formula, symmetry, system, functional, remark, result, expt.
α-SnO, P4/nmm, -, PBE+D3(BJ), -, average volume per atom 17.5 Å³/atom, volume = 17.48 Å³/atom (diffraction)
(100)-oriented BCT-ZnO surface, -, 11.0 Å slab, HSE06@PBE, -, E_vac − E_CBM 4.36 eV, ZnO (P63mc): electron affinity = 4.5 eV
Zr2Ag, I4/mmm, "(001) surface, 6.0 Å film", r²SCAN, -, work function 3.66 eV, -
NbS2, P63/mmc, "neutral Nb vacancy, 24-atom cell, S-rich", DFT-LDA, doubtful: it includes the strain energy of another functional's geometry, E_f 2.30 eV, -
Ge1 Pb2, I-4m2, -, GGA-PBE, -, average volume per atom 36.9 Å³/atom, -
Au2 Ge2 Li1 Na1, Imm2, -, GGA-PBEsol, -, unit-cell parameter a 4.320 Å; unit-cell edge length b 6.901 Å; lattice constant c 7.546 Å, -
β-InSe, -, "Sb on the Se site, substitution level 1/16", optB88-vdW, "doubtful: the moment doesn't fit the electron count, so bands are partly filled on this k-mesh", net μ_spin per cell 0.578 Bohr magnetons; maximum local spin moment 0.121 Bohr magnetons, -
Mo2 Re1 S4 Ta1 Te4, Pm, -, DFT-LDA, -, electronic density of states near the Fermi level (within about 0.4 eV) 0.317 states/eV per atom, -